Calculated properties

HISS predicts that Ni3In2Sn (P6/mmm) has a density of states within about 0.2 eV of the Fermi level of 0.352 states/eV per atom.
rSCAN predicts that ordered PtAl0.75Ga0.25 (Im-3m) (remark: doubtful: it includes the strain energy of another functional's geometry) has an energy of mixing from PtAl and PtGa in the Pm-3m structure of 7.645 meV/atom.
DFT-PBEsol predicts that CdBe3Se3Te (R3m) has an energy of formation of -0.55 eV/atom.
DFT-HSE06 predicts that IrAsTe (Pmn21) (+1% (100) biaxial strain) has a volume of 20.6 Å³/atom.
DD-RSH-CAM predicts that germanium disulphide (P42/nmc) (+2.4% shear deformation between [100] and [001]) has a calculated band gap of 2.77 eV. As measured, unstrained GeS2 (phase not stated) has a band gap of 3.4 eV.
DFT-r2SCAN predicts that Ga4BSb5 (Imm2) (remark: doubtful: the gap is so narrow that the bands may be inverted) has a hole mass (harmonic mean over directions) of 0.064 m_e.
DFT-PBEsol predicts that EuFCl (P4/nmm) has a net moment of 2.33 μB/atom.
RPA@r2SCAN gives ordered Sc0.5Al0.5N (C2/m) an energy of formation of -1.63 eV/atom.
DFT-HSE06 gives Ti2Ta3VC4 (C2) a calculated band gap of 0.00 eV.
DFT-PBEsol predicts that Au2CdSiS4 (Pmn21) has a lowest optical phonon at the zone centre (negative if imaginary) of 14.30 cm⁻¹, a mean electronic relative permittivity of 8.150 and a long-wavelength refractive index (mean over directions) of 2.855.
r2SCAN+D3(BJ) gives Sb2S2Te (R-3m) (+0.75% (0001) biaxial strain) a calculated smallest direct gap of 0.943 eV.
DFT-PBEsol gives Al5N2P2As (R3m) (remark: without LO-TO splitting) a top optical phonon of 698 cm-1.
DFT-PBEsol gives TiRhAs (F-43m) a hole mass (harmonic mean over directions) of 0.586 m_e, a shear modulus (Hill average) of 61.23 GPa, a Young's modulus (Hill average) of 164.1 GPa, an elastic constant C11 of 227.1 GPa and an elastic constant C12 of 143.4 GPa.
DFT-HSE06 predicts that KRhSe2 (P-3m1) (remark: doubtful: it includes the strain energy of another functional's geometry) has an energy of formation of -0.93 eV/atom.
DFT-PBEsol gives BaCaZn (I4mm) a resistivity times mean free path, ρλ (mean over directions) of 16.43 10⁻¹⁶ Ω m², a resistivity times mean free path, ρλ (in the basal plane) of 15.35 10⁻¹⁶ Ω m², a resistivity times mean free path, ρλ (along c) of 19.12 10⁻¹⁶ Ω m², a Poisson's ratio (Hill average) of 0.223, a longitudinal speed of sound in a polycrystal of 3.137 km/s and a transverse speed of sound in a polycrystal of 1.874 km/s.
DFT-PBEsol gives GaPS3Se (P1) a volume of 22.9 Å³/atom.
PET-OMat-S (machine-learned potential) predicts that ordered Ca0.25Sr0.75S (P4/mmm) has a shear modulus (Hill average) of 33.39 GPa, a Young's modulus (Hill average) of 81.95 GPa, an elastic constant C11 of 92.08 GPa, an elastic constant C12 of 37.34 GPa, an elastic constant C13 of 20.25 GPa and an elastic constant C33 of 110.5 GPa.
DFT-r2SCAN predicts that W2Mo (Cmmm) has a density of states within about 0.2 eV of the Fermi level of 0.451 states/eV per atom, a Drude plasma energy (mean over directions) of 7.181 eV and a resistivity times mean free path, ρλ (mean over directions) of 8.361 10⁻¹⁶ Ω m².
r2SCAN+SOC gives Rb2PdHg2Cl8 (C2/m) a calculated band gap of 1.94 eV.
DFT (LDA) gives ordered AlAs0.25P0.75 (P3m1) a mean electron mass of 0.33 m_e.
DFT (LDA) gives Li2CaMgBr6 (R3) a volume of 24.1 Å³/atom.
PET-OMAD-S (machine-learned potential) predicts that CaRuGa2 (P4/mmm) has a bulk modulus of 90 GPa.
DFT-r2SCAN gives ZnRh2In (Fm-3m) a density of states within about 0.2 eV of the Fermi level of 0.309 states/eV per atom and a mean Fermi velocity of 7.026 10⁵ m/s.
PET-MAD-S 1.6 (machine-learned potential) predicts that Ir3Zn (Cmmm) has a volume of 14.1 Å³/atom.
DFT (LDA) gives Ag2TeI6 (R-3) a bulk modulus of 23 GPa.
GLLB-SC gives t-hafnium dioxide (-1% axial strain in the [110] direction) a calculated smallest direct gap of 7.851 eV. Experiment gives unstrained HfO2 (monoclinic, P21/c) a smallest direct gap of 5.61 eV (powder, 300 K, diffuse reflectance).
DFT (LDA) predicts that Ag2AuCu5 (Cmmm) has a density of states within about 0.4 eV of the Fermi level of 0.295 states/eV per atom.
DFT-HSE06 gives LaSn3P4 (Pm-3m) a calculated band gap of 0.00 eV.
rMGGAC gives Ca2AsN3 (Cmc21) a mean electron mass of 0.89 m_e.
BLYP gives Rb5H4Cl (Immm) a calculated band gap of 3.30 eV.
SevenNet-0 (machine-learned potential) gives hexagonal MnCoGe (+3% strain along the [11-20] axis, no transverse cell relaxation) an energy relative to the unstrained cell of 8.086 meV/atom and a uniaxial stress, positive in tension of 6.670 GPa.
DFT-PBEsol gives CaGe4O9 (C2) (-1% biaxial strain in the (010) plane) a lowest optical phonon at the zone centre (negative if imaginary) of 96.43 cm⁻¹, a mean electronic relative permittivity of 3.583 and a long-wavelength refractive index (mean over directions) of 1.893.